Computed values

CoAlSi (Pnma) by GGA-PBEsol → ΔEf -0.52 eV per atom
rock-salt PbTe (Fm-3m) by r²SCAN → rigidity modulus 26.3 GPa, Young's modulus E 65 GPa [experiment: shear modulus 21.1 GPa (300 K, from measured sound speeds, ultrasonic pulse-echo), Young's modulus 58 GPa]
AsF5 (P63/mmc) by r²SCAN → ρ_calc 3.19 g/cm^3, E_compound − E_competing phases -227 meV per atom, atomization energy per atom 3.43 eV per atom
BaPdH6 (R-3m) by HSE → calculated energy band gap 2.98 eV
NbSeCl (P-3m1) by vdW-DF-cx → net magnetization 0.00 Bohr magnetons per atom
RbIrGe3 (I4mm) by r²SCAN → ΔEf -0.08 eV per atom
CaCuSF (P4/nmm) by HSE → calculated Eg^dir 2.81 eV, ρ_calc 4.20 g/cm^3, E_compound − E_competing phases 6 meV per atom
La3Al4B12 (P4/mmm) by GGA-PBE → cell volume per atom 13.0 Å³ per atom
MgBeF4 (I-4) by GGA-PBE → ΔEf -3.33 eV per atom
AgCoF3 (R-3) by r²SCAN+U → ρ_calc 5.35 g/cm^3
Ti2RuSn (F-43m) by GGA-PBE → cell volume per atom 16.7 Å³ per atom
A15 Cr3Os by GGA-PBE → cell volume per atom 12.5 Å³ per atom [experiment: volume 12.79 Å³/atom (diffraction)]
CsNaBe2O3 (P-1) by r²SCAN+rVV10 → ΔEf -2.30 eV per atom
gamma-GaSe by rev-vdW-DF2 → cell volume per atom 25.0 Å³ per atom [experiment: GaSe (P63/mmc): volume 24.13 Å³/atom (diffraction)]
Mn4Al5Cr3O16 (P2/m) by r²SCAN+U → ρ_calc 4.46 g/cm^3, E_compound − E_competing phases 0 meV per atom
Ta4W3Ge (I4/mcm) by r²SCAN → bulk modulus B 239 GPa